With DFT (LDA), we obtain for a (11-20) slab of SrAl2Ge2O8 (#147) (8.0 Å film) a VBM depth below vacuum of 5.9 eV. Calculations on Mg5ZnO6 (#155) with M05-2X yield a calculated widest band gap in the vicinity of the Fermi level of 7.856 eV and a calculated ε(lowest unoccupied) − ε(highest occupied) of 7.856 eV. With DFT (PBEsol), we obtain for a neutral copper vacancy in RuCuAl3 (#107) (25-atom cell) an average DOS within approximately ±0.4 eV of the Fermi level of 0.269 states/eV per atom. With HSE12s, we obtain for a neutral rhodium vacancy in Nb2RhAl3 (#194) (36-atom cell) an average DOS within approximately ±0.4 eV of the Fermi level of 0.507 states/eV per atom. Calculations on C40 TiSi2 (P6222) with TM yield a volume of 14 Å³ per atom. When TiSi2 (Fddd) is measured, the volume is 14.14 Å³/atom (diffraction). With rev-vdW-DF2, we obtain for a neutral Hf vacancy in HfZr3Sb2P2 (P3m1) (32-atom cell) an average DOS within approximately ±0.4 eV of the Fermi level of 0.466 states/eV per atom. Calculations on a cadmium-for-silver substitution in BaMg2AgZn (#107) (1 in 9) with r²SCAN+SOC yield an average DOS within approximately ±0.4 eV of the Fermi level of 0.638 states/eV per atom. With DFT (LDA), we obtain for a (010) slab of AuCu4 (#71) (7.1 Å film) an E_vac − E_F of 4.9 eV. With DFT (r2SCAN), we obtain for YRuPO (#129) an average DOS within approximately ±0.4 eV of the Fermi level of 0.261 states/eV per atom. Calculations on SrLa2Cu6 (#191) with DFT (PBEsol) yield a bulk modulus of 67 GPa. With r²SCAN+SOC, we obtain for a (10-10) slab of YAgAl (#189) (6.2 Å film) (remark: doubtful: it includes the strain energy of another functional's geometry) a surface energy of 1.4 J/m2. With TM, we obtain for the (100) surface of IrRh2Zn (I-4m2) (3.8 Å film) an average DOS within approximately ±0.2 eV of the Fermi level of 1.146 states/eV per atom. With DFT (PBEsol), we obtain for Ti4FePd3 (#123) an average DOS within approximately ±0.2 eV of the Fermi level of 1.011 states/eV per atom, a Hill shear modulus of 56.57 GPa, an E_VRH of 153.7 GPa, an elastic modulus C11 of 273.4 GPa, an elastic modulus C12 of 109.6 GPa and an elastic modulus C13 of 146.6 GPa. Calculations on a freestanding sheet of WSSe (#62) (3 layers) with HSE06+D3(BJ) yield a VBM depth below vacuum of 5.4 eV. With r²SCAN+rVV10, we obtain for Na4UO5 (I4/m) a calculated bandgap of 2.4 eV. With hybrid DFT (HSE06), we obtain for a (100) slab of Ni5O8 (#12) (9.0 Å film) (remark: not the ground state) an average distance from each atom to its closest neighbor of 1.840 angstrom, a z_max − z_min of the slab's atomic positions of 7.695 angstrom and a minimum interatomic distance of 1.824 angstrom. Calculations on a neutral tin-on-germanium antisite defect (site 4 of 4) in SnSi3Ge4 (#42) (32-atom cell, from the pure elements) with DFT (PBEsol) yield an energy of formation of 0.5 eV. With HSEsol, we obtain for a (110) slab of Zr5Zn (#123) (6.7 Å film) a calculated bandgap of 0.0 eV. With hybrid DFT (HSE06), we obtain for a (010) slab of CaMn2Bi2 (#11) (4.0 Å film) (remark: not the ground state; doubtful: it includes the strain energy of another functional's geometry) a surface energy of 0.4 J/m2. With DFT (PBEsol), we obtain for the (11-20) surface of Sr2AuN (R3m) (7.6 Å film) an electron affinity χ of 1.9 eV. Calculations on Gd2Ge2O7 (#12) with DFT (r2SCAN) yield a maximum atom-resolved spin moment of 6.751 μ_B. With DFT (LDA), we obtain for the (11-20) surface of SrCu2Sn (P63/mmc) (8.8 Å film) (remark: doubtful: it includes the strain energy of another functional's geometry) a surface energy of 1.0 J/m2. Calculations on a (001) film of ZrTiSn (about 8 Å thick (on the ordered crystal's own axes)) with DFT (r2SCAN) yield a magnetic moment of 0.5 μ_B/atom. Calculations on a (11-20) thin film of TlCdInBr6 (about 10 Å thick, with I for the outermost Br) with hybrid DFT (HSE06) yield a calculated bandgap of 3.4 eV.